Sm3Y2CuBi3 (P63/mcm) was studied in r2SCAN (remark: 4f moments left out; the magnetic order is undecided), where its largest site-resolved magnetic moment equals 0.34 μ_B, its magnetisation μ0M equals 0.10 T, its absolute value of the spin polarization at EF equals 17 % and its energetic preference for ferromagnetism over the lowest-lying alternative ordering equals 0.0 meV per magnetic atom. Ti2MnCo2Sb3 (P3m1) was studied in r2SCAN (remark: the magnetic order is undecided), where its largest site-resolved magnetic moment equals 4.06 μ_B, its magnetisation μ0M equals 0.32 T, its absolute value of the spin polarization at EF equals 87 % and its energetic preference for ferromagnetism over the lowest-lying alternative ordering equals 0.0 meV per magnetic atom. Within r2SCAN+U, CuMn2F6 (C2/m) is found to have a largest site-resolved magnetic moment of 4.18 μ_B, a magnetisation μ0M of 0.96 T and an energetic preference for ferromagnetism over the lowest-lying alternative ordering of -64.7 meV per magnetic atom. Cs4MnSe4 (Ama2) was studied in r2SCAN+rVV10, where its largest site-resolved magnetic moment equals 4.16 μ_B, its magnetisation μ0M equals 0.00 T and its energetic preference for ferromagnetism over the lowest-lying alternative ordering equals -157 meV per magnetic atom. Within r2SCAN+U, LiCoAlF6 (P42nm) (remark: the magnetic order is undecided) is found to have a largest site-resolved magnetic moment of 2.65 μ_B, a magnetisation μ0M of 0.38 T and an energetic preference for ferromagnetism over the lowest-lying alternative ordering of 0.0 meV per magnetic atom. Within r2SCAN, MgFe2CrO6 (Pna21) is found to have a largest site-resolved magnetic moment of 3.68 μ_B, a magnetisation μ0M of 0.00 T and an energetic preference for ferromagnetism over the lowest-lying alternative ordering of -140 meV per magnetic atom. Experiment gives GdMn2 (MgCu2 type, Fd-3m) a saturation magnetisation of 0.2 T (0 K). GdMn2 (Cmcm) was studied in r2SCAN, where its largest site-resolved magnetic moment equals 7.54 μ_B, its magnetisation μ0M equals 0.89 T, its absolute value of the spin polarization at EF equals 28 % and its energetic preference for ferromagnetism over the lowest-lying alternative ordering equals -287 meV per magnetic atom. Within r2SCAN, GdMg2Cu3 (P4/nmm) is found to have a largest site-resolved magnetic moment of 7.12 μ_B, a magnetisation μ0M of 0.00 T, an absolute value of the spin polarization at EF of 0.0 % and an energetic preference for ferromagnetism over the lowest-lying alternative ordering of -19 meV per magnetic atom. Within r2SCAN, Cr5Ga3 (I4/mcm) is found to have a largest site-resolved magnetic moment of 3.16 μ_B, a magnetisation μ0M of 0.00 T, an absolute value of the spin polarization at EF of 0.0 % and an energetic preference for ferromagnetism over the lowest-lying alternative ordering of -508 meV per magnetic atom. As measured, BiNiO3 (P-1) has an ordered moment of 1.76 μB (for Ni, 5 K, neutron powder diffraction). BiNiO3 (R3c) was studied in r2SCAN+U, where its largest site-resolved magnetic moment equals 1.65 μ_B, its magnetisation μ0M equals 0.00 T and its energetic preference for ferromagnetism over the lowest-lying alternative ordering equals -71 meV per magnetic atom. Within r2SCAN+U+rVV10, MnRuCl6 (R3) is found to have a largest site-resolved magnetic moment of 4.41 μ_B and a magnetisation μ0M of 0.00 T. Li2NiCoO4 (Imma) was studied in r2SCAN+U, where its largest site-resolved magnetic moment equals 1.02 μ_B.